First-principles data

According to DFT (PBE), the (110) surface of TiNiSi in F-43m (3.9 Å film) has an ionisation energy of 4.08 eV. According to DFT (PBEsol), wurtzite InN (11-20) (thickness t = 5.3 Å) has an ionisation energy of 5.28 eV. According to HSE06@PBE, rock-salt CaSe (001) (thickness t = 8.8 Å) has an ionisation energy of 5.34 eV. At the DFT (PBE) level, As2 In3 N1 (11-20) in P3m1, trigonal (thickness t = 6.0 Å) shows an ionisation energy of 4.85 eV. At the PBE+D3(BJ) level, the (11-20) surface of Ga2PAs in P3m1 (7.8 Å film) shows an ionisation energy of 5.28 eV. According to DFT-LDA, the (100) surface of Al3NAs2 in I-4m2 (9.4 Å film) has an ionisation energy of 4.89 eV. According to HSE06@PBE, the (11-20) surface of wurtzite AlSb in P63mc (6.6 Å film) has an ionisation energy of 5.36 eV. Experimentally, AlSb (phase not stated) has an ionisation energy of 5.22 eV (photothreshold). At the HSE06@PBE level, a 2D form of Bi2 Te3 in R-3m, rhombohedral (2 layers thick) shows an ionisation energy of 5.06 eV. As measured, Bi2 Te3 (R-3m) has an ionisation energy of 5.3 eV (photoemission threshold). According to revPBE+D3, a 2D form of Ge1 S1 Se1 (remark: doubtful) has an ionisation energy of 5.89 eV. According to r2SCAN+rVV10, Pb2 Se3 Sn1 (100) in I4/mmm, tetragonal (thickness t = 4.3 Å) has an ionisation energy of 4.94 eV. According to DFT (PBE), Al1 B1 N2 (11-20) in P3m1, trigonal (thickness t = 10.0 Å) has an ionisation energy of 4.98 eV. At the LAK level, a 2D form of Bi1 S3 Sb3 Te3 (remark: doubtful) shows an ionisation energy of 5.43 eV. According to MS2, the (010) surface of GaAlAs2 in Cm (8.0 Å film) has an ionisation energy of 5.42 eV. At the DFT-LDA level, rutile TiO2 (001) in P42/mnm, tetragonal (thickness t = 5.9 Å) shows an ionisation energy of 7.14 eV. In experiments on it, the ionisation energy is 7.57 eV (single crystal, (001) face, UPS work function plus XPS valence-band edge). At the HSE06 hybrid DFT level, Al1 Li1 O2 (001) in P41212, tetragonal (thickness t = 11.0 Å) shows an ionisation energy of 7.51 eV. According to r2SCAN+rVV10, a 2D form of Pt1 S2 Se2 Zr1 in Pm, monoclinic (4 layers thick) (remark: doubtful) has an ionisation energy of 5.40 eV. According to DFT-LDA, a 2D form of ordered AlTe0.5Se0.25S0.25 has an ionisation energy of 5.23 eV. According to DFT (PBEsol), Ca1 O6 Sc2 Zr1 (010) in P21/c, monoclinic (thickness t = 7.7 Å) has an ionisation energy of 6.18 eV. At the optB86b-vdW level, a 2D form of 3R-MoSSe (1-layer-thick film) (remark: doubtful) shows an ionisation energy of 5.43 eV. According to DFT-LDA, the (001) surface of rock-salt PbS in Fm-3m (5.9 Å film) has an ionisation energy of 4.58 eV. In the lab, PbS (Fm-3m) shows an ionisation energy of 5 eV (photoemission threshold). At the DFT (PBEsol) level, the (010) surface of Ge5S2Te3 in Cm (4.0 Å film) shows an ionisation energy of 5.00 eV. According to PBEsol+D3, As1 La1 Te1 (010) in Pnma, orthorhombic (thickness t = 6.2 Å) has an ionisation energy of 3.93 eV. At the PBE+D3(BJ) level, zinc-blende CuCl (110) (thickness t = 13.4 Å) (remark: doubtful: the cells may differ in a second way, such as a distortion that only some of them made, so their differences needn't come from the stated change) shows an ionisation energy of 5.04 eV. At the DFT (PBEsol) level, the (11-20) surface of InGaNAs in P3m1 (5.4 Å film) shows an ionisation energy of 4.78 eV.